DFT results

When trigonal BaBeSe2 (space group P3m1) is calculated with DFT-PBE, the volume is 30.1 A^3/atom. In the lab, NbO2 (I41/a) shows a density of 5.9 g/cm³ (single crystal, 293 K). When tetragonal niobium dioxide (NbO2) (space group I4_1/amd) is calculated with DFT-PBEsol, the lattice parameter a is 4.002 angstrom, the lattice constant c is 8.708 angstrom, the mass density is 5.948 g/cm^3 and the ⟨dNN⟩ is 2.001 angstrom. When monoclinic GeTi5C5Sn (space group Cm) is calculated with MACE-MPA-0 (machine-learned potential), the lowest zone-center optical phonon frequency (negative if imaginary) is 113.4 cm^-1. Experiment gives Cs4Au6S5 (P31m) a volume of 32.04 Å³/atom (diffraction). When Cs4Au6S5 (space group P31m) is calculated with PET-MAD-S 1.6 (machine-learned potential), the volume is 33.2 A^3/atom. We ran PET-OMat-S (machine-learned potential) on tetragonal ScInAlN3 (space group I4mm) and found that its lowest zone-center optical phonon frequency (negative if imaginary) is -167.9 cm^-1. We ran DFT (LDA) on rhombohedral VNbCSi (space group R3m) (on the lattice of TaNbCSi) and found that its N(E) within ~0.2 eV of EF is 0.870 states/eV per atom and its ⟨vF⟩ is 3.519 10⁵ m/s. We ran PET-OMAD-S (machine-learned potential) on InGaAsBi (space group Pmm2) and found that its volume is 29.8 A^3/atom. We ran PBE0@PBE on orthorhombic RbYCdN2 (space group P222) and found that its theoretical bandgap is 1.79 eV. When cubic Au3Pd (space group Pm-3m) (on the lattice of Au3Cu) is calculated with PET-OMAD-S (machine-learned potential), the arithmetic mean of the Voigt and Reuss shear moduli is 42.50 GPa, the E_Hill is 119.5 GPa, the C11 is 243.7 GPa, the C12 is 194.1 GPa, the C44 is 60.95 GPa and the VRH Poisson's ratio is 0.406. We ran DFT-PBEsol on tetragonal NbSnC2 (space group P-4m2) and found that its DOS at the Fermi level is 0.521 states/eV per atom and its ⟨vF⟩ is 4.239 10⁵ m/s. When orthorhombic ScPb2TaO6 (space group Amm2) (+2% biaxial strain in the (001) plane) is calculated with DFT-PBE, the theoretical bandgap is 2.89 eV. We ran PBE+D3 on orthorhombic In4B4As3P5 (space group Pmm2) and found that its N(E) within ~0.4 eV of EF is 0.102 states/eV per atom. We ran r²SCAN+rVV10 on LaAuAl3 (space group I4mm) and found that its N(E) within ~0.2 eV of EF is 0.237 states/eV per atom. We ran DFT-PBE on trigonal titanium orthosilicate (TiSiO4) (space group P-3m1) and found that its hole effective mass (harmonic mean over directions) is 1.138 m_e. When SnO (P4/nmm) at ambient pressure is measured, the smallest direct gap is 2.27 eV. We ran HSE06@PBE on SnO (space group Cmc21) (at 0.5 GPa) and found that its theoretical minimum vertical band gap is 2.232 eV. We ran MACE-MPA-0 (machine-learned potential) on MgLaScO4 (space group I4mm) and found that its volume is 12.6 A^3/atom. Measurements on unstrained RhTe2 (Pa-3) find a volume of 22.27 Å³/atom (diffraction). We ran PBE+rVV10L on 1T-rhodium ditelluride (-1.2% biaxial strain in the (0001) plane) and found that its volume is 23.9 A^3/atom. We ran DFT-PBE on orthorhombic CrMoRu6 (space group Pmm2) and found that its N(E) within ~0.2 eV of EF is 1.018 states/eV per atom. When orthorhombic KTiZr2O6 (space group Amm2) is calculated with SevenNet-0 (machine-learned potential) (remark: without LO-TO splitting), the top zone-centre optical mode is 712 cm^-1. We ran DFT-PBEsol on InGaAs2 (space group P3m1) and found that its C44 is 25.93 GPa. Measurements on TlBiSe2 (R-3m) find a = 4.24, c = 22.33 Å (rhombohedral). We ran DFT-PBEsol on rhombohedral thallium bismuth selenide (TlBiSe2) (space group R-3m) and found that its lattice parameter a is 4.240 angstrom, its lattice constant c is 22.18 angstrom, its mass density is 8.240 g/cm^3, its ⟨dNN⟩ is 3.011 angstrom, its shortest Tl–neighbor distance in the first coordination shell is 3.193 angstrom and its maximum first-shell bond length around thallium is 3.193 angstrom. We ran PET-OMat-S+D3(BJ) (machine-learned potential) on Al5P3As2 (space group I-4m2) and found that its bulk modulus B0 is 82 GPa. When tetragonal zinc chromite (ZnCr2O4) (space group I4_1/amd) (+0.75% biaxial strain in the (001) plane) is calculated with DFT-PBEsol, the lattice strain Δd/d0 of the (001) planes is -0.971 %. We ran MACE-MPA-0 (machine-learned potential) on cubic TaMo3 (space group Pm-3m) and found that its lowest zone-center optical phonon frequency (negative if imaginary) is 46.45 cm^-1.